r²SCAN run on tetragonal Fe7ZnC (space group I-4m2) finished: net spin moment = 1.98 μ_B/atom
r²SCAN run on orthorhombic W2Mn3B5 (space group Amm2) finished: volume per atom = 9.4 Å³/atom
PBEsol+DMFT at 600 K with a fixed double counting run on orthorhombic LaCoNi4 (space group Cmmm), double counting: fixed, kelvin: 600 finished: magnetic-ion contribution to the states at the poorer edge of the DMFT gap (0 if there is no gap or a wide band sets it) = 0.0 %
GGA-PBE run on monoclinic Eu2O2Br (space group C2/m) finished: max. atomic moment = 6.30 μB, magnetization = 1.43 T, spin polarization ratio at the Fermi energy (absolute value) = 100 %, E(lowest non-FM order) − E(FM) = 1 meV per magnetic atom
GGA-PBE run on alpha-sodium aluminate (space group R-3m) finished: volume per atom = 9.8 Å³/atom
HSE run on rhombohedral AgBiP2Se6 (space group R3) finished: theoretical bandgap energy = 2.19 eV [measured: AgBiP2Se6 (R-3): band gap 1.4 eV (powder, 295 K, diffuse reflectance)]
r²SCAN+rVV10 run on hexagonal Hf3Zr2PtSb3 (space group P63/mcm) finished: E_form = -0.81 eV per atom
r²SCAN run on monoclinic LiEu2Si3 (space group C2/m) finished: volume per atom = 21.7 Å³/atom